Al₂PAs (Pmn2₁)
functional: HSE06
calculated E_gap: 2.09 eV

Y2InGaO6 (P-6m2)
functional: PBE0@PBE
calculated E_gap: 4.43 eV

CsW₂P₂ (I4/mmm)
functional: PBE
calculated E_gap: 0.00 eV

rhombohedral double perovskite Ba₂BiTaO₆
functional: WC
calculated E_gap: 2.56 eV
measured: Ba2BiTaO6 (R-3): band gap = 3.2 eV (film, 40 nm, optical absorption)

3R-indium monoselenide, at 1.5 GPa
functional: HSE06@PBE
calculated E_gap: 0.93 eV
measured: InSe (γ, R3m) at ambient pressure: band gap = 1.25 eV (single crystal, 298 K, PL peak energy, exfoliated multilayer flake about 20 nm thick, photoluminescence)

Si2CN4 (Aea2), +2.4% biaxial strain in the (001) plane, other dimensions held
functional: HSE06@PBE
calculated E_gap: 5.72 eV

4H-germanium, under biaxial strain of +1.5% in the (0001) plane
functional: PBE0
remark: doubtful: the step to a band edge, which was taken from another method's bands, may not hold here
calculated E_gap: 0.37 eV

CsRbTiCl6 (F-43m)
functional: PBE
calculated E_gap: 2.22 eV

CdMnTe₂ (Cm), under biaxial strain of +1.5% in the (001) plane
functional: PBE
calculated E_gap: 0.96 eV
measured: unstrained CdMnTe2 (alloy, F-43m): band gap = 2.2 eV (293 K, optical absorption edge)

Mo₄S₂SeTe₅ (P3m1), +1% strain applied along the [11-20] axis
functional: r²SCAN
calculated E_gap: 0.00 eV

Na₂TaNbO₆ (R-3)
functional: HSE03
calculated E_gap: 3.44 eV

GaAlO3 (R3c), at 5 GPa
functional: PBEsol
calculated E_gap: 4.10 eV
measured: GaAlO3 (alloy, R-3c): band gap = 6.45 eV (film, XPS energy-loss onset)